First-principles data

According to DFT-HSE06, In4CuAu (P4/mmm, tetragonal) (+1% biaxial strain in the (110) plane, other dimensions held) has a theoretical band gap of 0.00 eV.

At the DFT-r2SCAN level, HgNa2Cs2As2 (R-3m, rhombohedral) shows a min. optical phonon freq. at Γ (imag. as negative) of 29.15 cm⁻¹.

According to r2SCAN+D3(BJ), HfZrTiTe3S3 (P1) has a mean interatomic distance between tellurium and its 3 nearest neighbouring atoms of 2.862 Å.

At the MS0 level, LuFCl2 (C2/c) (at 8 GPa) shows a volume of 17.7 Å3/atom.

According to DFT-r2SCAN, TiSiC2 (P3m1, trigonal) (at 3 GPa) (remark: without LO-TO splitting) has a top zone-centre optical mode of 760 cm⁻¹.

At the SG4 level, Cs3RbNa2P2 (P3m1) shows a volume of 37.2 Å3/atom.

According to DFT-PBEsol, MoWV6 (P4/mmm, tetragonal) has a N(E) within ~0.2 eV of E_F of 1.383 states/eV per atom.

According to SevenNet-l3i5 (machine-learned potential), IrSc4Mg3 (P4/mmm, tetragonal) has a Hill shear modulus of 15.40 GPa, a Hill-averaged Young's modulus of 41.62 GPa, a C11 of 74.65 GPa, a C12 of 51.22 GPa, a C13 of 45.79 GPa and a C33 of 41.50 GPa.

At the DFT-PBEsol level, AlRbSe2 (I4/mcm, tetragonal) shows a C33 of 88.47 GPa, a C44 of 13.56 GPa, a Poisson's ratio from the Hill-averaged bulk and shear moduli of 0.248, a polycrystalline P-wave velocity of 3.336 km s⁻¹, a v_t (polycrystal) of 1.931 km s⁻¹ and a θ_D^el of 212.0 K.

According to MS2, L12 AlCu3 has a N(E) within ~0.2 eV of E_F of 0.293 states/eV per atom and an avg. Fermi velocity v_F of 10.68 10⁵ m/s.

According to DFT-PBEsol, strontium orthoplumbate (Pbam, orthorhombic) has an E_form of -2.14 eV atom⁻¹. Experimentally, it has a formation enthalpy of -1565 kJ/mol, or -2.317 eV/atom (powder, 298.15 K, isoperibol solution calorimetry in 6M HCl).

At the GFN1-xTB (tight binding) level, AlGa3NP3 (Pmm2, orthorhombic) (remark: without LO-TO splitting) shows a top zone-centre optical mode of 419 cm⁻¹.

According to DFT-PBEsol, Ga4TeS3Se2 (Cm, monoclinic) has a conduction-band effective mass of 0.46 m₀.

According to DFT-HSE06, SnNaKF6 (P312, trigonal) has an E_form of -2.83 eV atom⁻¹.

According to DFT-PBEsol, In2CoSc3 (P4/mmm, tetragonal) (+2.4% biaxial strain in the (110) plane, other dimensions held) has an average nearest-neighbour interatomic distance of 2.905 Å, a minimum first-shell coordination distance d_min of Co of 2.714 Å and a d_max from Co to its first coordination shell of 2.760 Å.

At the DFT-r2SCAN level, CuCrSe4 (P2/m, monoclinic) shows an E_form of -0.40 eV atom⁻¹.